TiFeP in P-62m, Se substituting for P (Se_P) (next to 3 Fe and 6 Ti), on 1 of 9 sublattice sites by r²SCAN+SOC => electronic density of states near the Fermi level (within about 0.4 eV) 0.669 states/eV per atom
BeZnTe2 in P3m1, (11-20) face, 4.1 Å thick film by r²SCAN+rVV10 => γ_surf 0.36 J/m2
CdHgSSe in P3m1, (11-20) face, 8.5 Å thick film by PET-OMat-S+D3(BJ) (machine-learned potential) => γ_surf 0.35 J/m2
LaRhGa in P63/mmc, (11-20) surface, 8.7 Å film by DFT-HSE06 (remark: doubtful: it includes the strain energy of another functional's geometry) => γ_surf 1.11 J/m2
BeAg2SiS4 in I-4, Sn substituting for Si, 1 in 5 by DFT-HSE06 => theoretical maximum bandgap in the neighbourhood of the Fermi energy 2.942 eV, theoretical E_LUMO − E_HOMO 2.942 eV
IrCoNi2Al4 in R-3m, Ru substituting for Ir (Ru_Ir), on 1 of 4 sublattice sites by DFT-r2SCAN => substitution energy 0.27 eV
YAuSi, (001) film, about 12 Å thick (on the ordered crystal's own axes), with La for the outermost Y by DFT-PBEsol => electronic density of states near the Fermi level (within about 0.2 eV) 0.589 states/eV per atom
WO3 in P4/nmm, Fe substituting for W (Fe_W), 25% Fe-doped by mBJ => M_tot per cell 4 Bohr magnetons, largest local spin magnetic moment μ_spin 1.177 Bohr magnetons
MgGeSb2 in P3m1 by WC => electronic density of states near the Fermi level (within about 0.2 eV) 0.433 states/eV per atom, average Fermi velocity 3.301 10⁵ m/s
TaCr2 in Fd-3m, Au substituting for Ta (Au_Ta), on 1 of 8 sublattice sites by rev-vdW-DF2 => electronic density of states near the Fermi level (within about 0.4 eV) 0.978 states/eV per atom
Sc4ZnS2 in P21/m, N substituting for S (N_S), on 1 of 8 sublattice sites by DFT-HSE06 (remark: doubtful: it includes the strain energy of another functional's geometry) => substitution energy 0.38 eV
AgAl7 in Fm-3m, Li substituting for Ag (Li_Ag), on 1 of 4 sublattice sites by WC => electronic density of states near the Fermi level (within about 0.4 eV) 0.366 states/eV per atom
WCr2PtN in P4/mmm, neutral vacant W site (Va_W), vs. pure elements, 40 atoms/cell by DFT-r2SCAN => energy of formation -0.02 eV
La2Sb in Pnma by r²SCAN+D4+SOC (remark: doubtful: it includes the strain energy of another functional's geometry) => ΔEf -1.00 eV atom⁻¹ [expt.: La2Sb (I4/mmm): formation enthalpy -293.8 kJ/mol (300 K, direct-reaction isoperibol calorimetry)]
Mo6BiSe8 in R-3, Ti substituting for Mo (Ti_Mo), on 1 of 12 sublattice sites by DFT-HSE06 (remark: doubtful: the cells may differ in a second way, such as a distortion that only some of them made, so their differences needn't come from the stated change) => electronic density of states near the Fermi level (within about 0.4 eV) 0.114 states/eV per atom
Pd4Au in Immm, (001) face, 20.8 Å thick film by DFT-PBEsol => γ_surf 2.06 J/m2
In3GaP4 in Pm-3m by DFT-r2SCAN => volume per atom 19.9 Å³/atom
L12 Ni3Fe in Pm-3m, Re substituting for Fe (Re_Fe), on 1 of 8 sublattice sites by DFT-r2SCAN => electronic density of states near the Fermi level (within about 0.4 eV) 0.675 states/eV per atom, electron spin polarization in an energy window around EF -45.35 %, M_tot per cell 38.89 Bohr magnetons, largest local spin magnetic moment μ_spin 3.283 Bohr magnetons
ZnCdTe2 in R3m, In substituting for Zn (In_Zn), on 1 of 7 sublattice sites by DFT-r2SCAN (remark: doubtful) => M_tot per cell 0.500 Bohr magnetons, largest local spin magnetic moment μ_spin 0.111 Bohr magnetons
Cd2Zn3S5 in C2, (100) face, 4.4 Å thick film by PBEsol+D3(BJ) (remark: doubtful: it includes the strain energy of another functional's geometry) => γ_surf 1.06 J/m2
Pt2Ni3CuAl6 in Cm, Co substituting for Pt (Co_Pt) (next to 8 Al, 1 Cu, 4 Ni and 1 Pt), on 1 of 6 sublattice sites by HISS => electronic density of states near the Fermi level (within about 0.4 eV) 0.231 states/eV per atom
Co3Ga2Sn2 in C2/m by DFT-HSE06 => total magnetic moment per atom 0.37 μ_B/atom
Al3GaSn4Te4 in Pm by rVV10 => average distance between Ga and its 4 nearest neighbours 2.782 Å, average distance between Al and its 4 nearest neighbours 2.747 Å
ScPtNiSn in F-43m, (110) face, 9.0 Å thick film by SOGGA => electronic density of states near the Fermi level (within about 0.2 eV) 0.662 states/eV per atom
InSb3S2Te4 in P1 by rVV10 (remark: doubtful: the gap is so narrow that the bands may be inverted) => effective mass of electrons 0.27 m_0
CaCoAsO4F in C2/c, neutral Ca-on-Co antisite (Ca_Co), 32-atom simulation cell by DFT-HSE06 => theoretical maximum bandgap in the neighbourhood of the Fermi energy 4.357 eV, theoretical E_LUMO − E_HOMO 4.357 eV, M_tot per cell 9 Bohr magnetons, largest local spin magnetic moment μ_spin 2.683 Bohr magnetons
ZnGa2Se4 in Fd-3m by GW (G0W0@HSE06) => theoretical bandgap energy 1.60 eV [expt.: ZnGa2Se4 (phase not stated): band gap 2.2 eV (298 K, approximate)]
Y3PdAl3Si2, (10-10) film, ~12 Å thick, indexed on the ordered crystal's axes, outermost Y replaced by Gd by DFT-HSE06 => electronic density of states near the Fermi level (within about 0.2 eV) 0.208 states/eV per atom, electron spin polarization in an energy window around EF -7.00 %, largest local spin magnetic moment μ_spin 7.137 Bohr magnetons
BiGaO3 in Pmc21, Sn substituting for Bi (Sn_Bi), on 1 of 6 sublattice sites by DFT-r2SCAN => substitution energy 0.54 eV
RuIr8, (110) film, about 12 Å thick ({100} on the underlying cubic axes), with Ni for the outermost Ir by DFT-HSE06 => theoretical bandgap energy 0.00 eV
WPt5 in R32, (10-10) face, 5.5 Å thick film by DFT-HSE06 => electronic density of states near the Fermi level (within about 0.2 eV) 0.534 states/eV per atom
Fe2Pt5Ni7 in P4/mmm, Zn substituting for Ni (Zn_Ni) (site 3 of 4), 14.3% Zn-doped by DFT-r2SCAN => cell parameter a 2.732 Å, c-axis lattice parameter 23.97 Å, average nearest-neighbor distance at the 12-coordinate dopant site 2.686 Å, relative change in volume per atom 1.132 %